Compound & Space group & System & Method & Computed E$_{g}$^dir [eV] & measured \\
\hline
WSSe & P-3m1 & -1.5% biaxial strain in the (0001) plane & PBE & 1.921 & WSSe (alloy, P63/mmc): optical gap = 1.77 eV (1 layer, micro-photoluminescence peak) \\
YBiTe3 & R3m & - & PBE & 0.924 & - \\
ilmenite cadmium metastannate & - & - & PBEsol & 1.190 & band gap = 3.07 eV (ilmenite) \\
Cd4SiS6 & Cc & - & HSE06+D3(BJ) & 2.686 & band gap = 2.75 eV (monoclinic) \\